Calculated properties

r²SCAN run on hexagonal NiSe [P63/mmc] finished: volume per atom = 16 Å³ per atom; vs observed: volume = 15.55 Å³/atom (diffraction)
r²SCAN+U run on MgFe3O(PO4)3 [P21/m] finished: distance between the nearest phosphorus and oxygen atoms = 1.51 Å, distance between the nearest iron and oxygen atoms = 1.86 Å, distance between the nearest magnesium and oxygen atoms = 2.04 Å
r²SCAN run on Sr2TmNbO6 [Imm2] finished: magnitude of C_Q(Nb) = 2.86 MHz, highest Nb NQR frequency = 0.475 MHz
r²SCAN run on Mg3MnIr2 [Fd-3m] (remark: metallic, and in good metals electrons carry most of the heat) finished: bulk-to-shear modulus ratio = 1.65, longitudinal elastic wave velocity (v_l) = 4.76 km s⁻¹, shear-wave speed c_s = 2.76 km s⁻¹, average sound velocity = 3.06 km s⁻¹, Debye temperature = 355 K, κ_min = 0.87 W m⁻¹ K⁻¹
r²SCAN run on BaAu10In [Pmmm] finished: resistivity–mean free path product along the worst axis = 21.5 ×10⁻¹⁶ Ω m²
r²SCAN run on LaAuAl5 [P4/mmm] finished: total DOS at the Fermi energy calculated with SOC = 0.28 per eV per atom
r²SCAN+rVV10 run on Ba10As4O3 [I4/mmm] finished: N(E_F) = 0.45 per eV per atom
r²SCAN+rVV10 shifted to the HSE06 gap run on HfTe6Cl6 [Pbcm] finished: static refractive index n(0) = 2.75, ε_∞ = 7.58, refractive index n (λ = 589 nm) = 3.02, long-wavelength birefringence = 0.455, 589 nm birefringence = 0.473, optical absorption edge at 1 μm⁻¹ (direct transitions only) = 1.93 eV
r²SCAN+U+rVV10 shifted to the HSE06 gap run on BaCoBr4 [I4_1/amd] finished: optical absorption edge at 1 μm⁻¹ (direct transitions only) = 4.36 eV, theoretical absorption onset relative to the band gap = 0.04 eV, optical absorption edge at 10 μm⁻¹ (direct transitions only) = 4.44 eV, direct contribution to the absorption coefficient at 589 nm = 0.00 per μm, ideal PCE at 0.5 μm absorber thickness (direct transitions only) = 0.0 %
r²SCAN run on SrLa2Si2 [P4/mbm] finished: G = 34.7 GPa, Young modulus = 85.5 GPa, Poisson ratio = 0.23, density = 4.80 g/cc, bulk modulus of elasticity = 53.2 GPa, universal elastic anisotropy index = 0.24
r²SCAN+U+rVV10 run on PbFe2I8 [C2/m] finished: CBM effective mass = 8.50 m_0
r²SCAN+rVV10 run on Cd(NH3)2Br2 [C2/m] finished: average Bader volume of Cd = 16.6 Å3, average Bader volume of N = 16.1 Å3, average Bader volume of H = 3.8 Å3, average Bader volume of Br = 37.1 Å3
r²SCAN run on Ti2Ir3Zn2 [C2/m] finished: reflectivity (450 nm) = 52 %, reflectivity (550 nm) = 51 %, reflectivity (633 nm) = 52 %, reflectivity (650 nm) = 52 %
r²SCAN run on V2FePt [P4/mmm] finished: distance between the nearest vanadium and iron atoms = 2.68 Å, distance between the nearest vanadium and platinum atoms = 2.68 Å
r²SCAN+U run on Zn2Ni3SbO8 [R-3m] finished: total DOS at the Fermi energy calculated with SOC = 0.18 per eV per atom
r²SCAN run on LaMgZn2Ga2 [P-3m1] finished: La 5d partial density of states at the Fermi level per eV per La atom = 0.81, La 4f partial density of states at the Fermi level per eV per La atom = 0.12, Zn 3d partial density of states at the Fermi level per eV per Zn atom = 0.014, Ga 4s partial density of states at the Fermi level per eV per Ga atom = 0.018, Ga 4p partial density of states at the Fermi level per eV per Ga atom = 0.55